Calculated properties

Ba3PtS4Se2Zr in Cc, monoclinic | HSE06 | computed energy band gap: 2.44 eV
Ag2AlBSe4 in I-4, tetragonal | an optimally tuned hybrid with spin-orbit coupling | computed energy band gap: 2.83 eV
K3LaIrO6 in R-3c | r2SCANh | computed energy band gap: 1.85 eV
MoN2Y in Pnma, orthorhombic | HSE06 | computed energy band gap: 0.00 eV
MgPRb in P4/nmm, tetragonal | r2SCAN | computed energy band gap: 2.09 eV
Bi5O12Sc3 in I-43m, cubic | HSE06 | computed energy band gap: 3.72 eV
Mg2PtSi in P63/mmc, hexagonal | r2SCAN | computed energy band gap: 0.00 eV
AlCdMgN5Si2 in P21, monoclinic | HSE06 | computed energy band gap: 3.86 eV
calcium metaantimonate in P63/mcm, hexagonal | HSE06 | computed energy band gap: 4.63 eV; vs experiment: CaSb2O6 (layered structure, P-31m): band gap = 3.6 eV
NiO8Tc2 in P-3, trigonal | r2SCANh | computed energy band gap: 3.75 eV
titanium trisulphide in P21/m, monoclinic | r2SCAN+rVV10 | computed energy band gap: 0.48 eV; vs experiment: band gap = 0.9 eV (77 K, photocurrent spectroscopy)
Cs5SbTe4O4F26 in P1 | HSE06 | computed energy band gap: 5.07 eV
AgP2Rb5 in Immm, orthorhombic | HSE06 | computed energy band gap: 0.51 eV
AsNa3O3S in R3c, rhombohedral | r2SCAN+rVV10 | computed energy band gap: 3.89 eV
Cu3Sn4I in R-3m | r2SCAN+rVV10 | computed energy band gap: 0.00 eV
GaLa2PdSc in Cmmm, orthorhombic | r2SCAN | computed energy band gap: 0.00 eV
Ca3P2 in R-3c | r2SCAN | computed energy band gap: 1.98 eV
Cs2CuLiTe2 in P-4m2, tetragonal | HSE06+D3 | computed energy band gap: 1.90 eV
Ge2S3 in P-31m, trigonal | r2SCAN | computed energy band gap: 2.29 eV
BiSe2 in C2/m | HSE06 | computed energy band gap: 1.26 eV
Al2CuGa2Ge8Li3N16 in Pm, monoclinic | r2SCAN | computed energy band gap: 1.22 eV
RbCa2AsBr2 in P-3m1 | HSE06 | computed energy band gap: 2.00 eV
HgIn4Ge4Si5As6 in Cc | HSE06 | computed energy band gap: 0.93 eV
Ga2TiO5 in P21/c | HSE06 | computed energy band gap: 5.11 eV